First-principles data

1. C54 TiSi2 (space group Fddd), (100) surface, 6.0 Å film: DFT (PBEsol) surface energy 2.38 J/m²
2. CsRbKScH6 (space group F-43m): hybrid DFT (HSE06) (remark: doubtful: it includes the strain energy of another functional's geometry) energy of mixing from Rb2KScH6 and Cs2KScH6 in the Fm-3m structure 1.137 meV/atom
3. MgZnTe2 (space group P3m1), (11-20)-oriented surface, 6.6 Å film: DFT (PBEsol) mean distance to the nearest neighbour 2.633 Å, distance between the film's outermost nuclei 4.900 Å, shortest distance between two atoms 2.564 Å
4. rock-salt BaSe, (110)-oriented surface, 11.6 Å film: HSE06@PBE electron affinity 1.98 eV [experiment: BaSe (cubic, Fm-3m): electron affinity = 0.95 eV (298 K)]
5. Ni3Al4 (space group P-1): DFT (PBE) lattice constant a 3.883 Å, lattice constant b 4.787 Å, lattice constant c 6.042 Å
6. fcc Co, (111)-oriented surface, 16.0 Å film: revPBE net moment 1.66 μB per atom
7. Ti2CrN3 (space group Immm), (010)-oriented surface, 4.2 Å film: PW91 work function 3.25 eV
8. Cs2Na2TeS (space group P4mm), point defect Sb_S, 1 in 4: PET-OMat-S (machine-learned potential) substitution energy 2.39 eV
9. Pt7Au (space group Fm-3m), point defect Pb_Pt (next to 12 Pt), 1 in 28: DFT (r2SCAN) density of states within about 0.4 eV of the Fermi level 1.077 states/eV per atom
10. V3B4 (space group Immm), (100)-oriented surface, 5.9 Å film: DFT (r2SCAN) work function 4.62 eV
11. Ga5As2Sb3 (space group R3m), (11-20) surface, 8.4 Å film: DFT (PBEsol) surface energy 0.54 J/m²
12. Sn2S3Se (space group Pm), sheet, 1 layer: PBE+D3(BJ) energy of formation -0.41 eV per atom
13. SrBiSbO6 (space group P312), (11-20) surface, 10.9 Å film: PBE+D3(BJ) (remark: doubtful: it includes the strain energy of another functional's geometry) surface energy 1.32 J/m²
14. MnWCoNi (space group Fmmm): MACE-MPA-0 (machine-learned potential) shear modulus (Hill average) 102.0 GPa, Young's modulus (Hill average) 259.0 GPa, highest zone-centre vibration of the computed cell 243.8 cm⁻¹
15. PbHfS3 (space group Pnma): DFT (LDA) density 7.255 g/cm³, mean distance to the nearest neighbour 2.538 Å, lattice constant a 8.785 Å, lattice constant b 3.689 Å, lattice constant c 13.61 Å, mean distance from Hf to its 6 nearest neighbours 2.517 Å [experiment: density = 6.84 g/cm³ (orthorhombic, X-ray density), a = 8.988, b = 3.739, c = 13.924 Å (diffraction, on the paper's own axes)]
16. chalcopyrite CdGeP2 (space group I-42d): vdW-DF-cx energy of formation -0.05 eV per atom [experiment: formation enthalpy = -97.2 kJ/mol, or -0.252 eV/atom]